Simulation summary

L12 Fe<sub>3</sub>Pt [Pm-3m] by CHGNet 0.3.0 (machine-learned potential) -> cell volume per atom 13 Å^3/atom [measured: volume 14.49 Å³/atom (diffraction)]
A-type Lu<sub>2</sub>O<sub>3</sub>, (0001) in-plane biaxial strain of +1.5% by PBEsol -> strain component in the direction normal to (0001) -1.672 %
Si<sub>2</sub>C<sub>3</sub> [R3m] by rev-vdW-DF2 -> cell volume per atom 10 Å^3/atom
diamond cubic Sn, at a pressure of 3 GPa by WC -> density of electronic states g(E) within roughly 0.2 eV on either side of the Fermi level 0.044 states/eV per atom
CoNi2Si6 [P-3m1] by SCAN -> density of electronic states g(E) within roughly 0.2 eV on either side of the Fermi level 0.139 states/eV per atom
VW<sub>3</sub>S<sub>8</sub> [Pmm2], at a pressure of 8 GPa by GFN1-xTB (tight binding) -> density of electronic states g(E) within roughly 0.4 eV on either side of the Fermi level 0.341 states/eV per atom
SrYV<sub>2</sub>O<sub>6</sub> [Pmn2<sub>1</sub>] by PBE+U -> largest single-site spin moment (m<sub>max</sub>) 1.470 μB
cubic SbNa3 [Fm-3m] by MACE-MPA-0 (machine-learned potential) -> cell volume per atom 26 Å^3/atom [measured: SbNa3 (P63/mmc): volume 29.48 Å³/atom (diffraction)]
Ti<sub>2</sub>SSe<sub>3</sub>, atomically thin sheet, in-plane uniaxial ε = +1.5%, ⊥ shortest lattice translation, other dimensions kept constant by PET-OMAD-S (machine-learned potential) -> strain energy 1.411 meV atom⁻¹, 2D uniaxial stress σ (positive in tension) 0.876 N/m
MgZnO<sub>2</sub> [Pmn2<sub>1</sub>], -1% [010] uniaxial strain by PBE -> maximum first-shell bond length around oxygen 2.020 Å, mean transverse strain ε<sub>trans</sub> 0.338 %
Pb<sub>2</sub>TeS [R-3m] by PBEsol -> formation energy per atom -0.4 eV atom⁻¹
Fe<sub>7</sub>Pt<sub>8</sub>Ni [Cmmm], at a pressure of 16 GPa by PBEsol -> unit-cell parameter a 10.54 Å, unit cell dimension b 14.48 Å, lattice constant c 2.635 Å, ρ 16.60 g/cm^3, average nearest-neighbour interatomic distance 2.594 Å, shortest bond length from Pt to its first coordination sphere 2.591 Å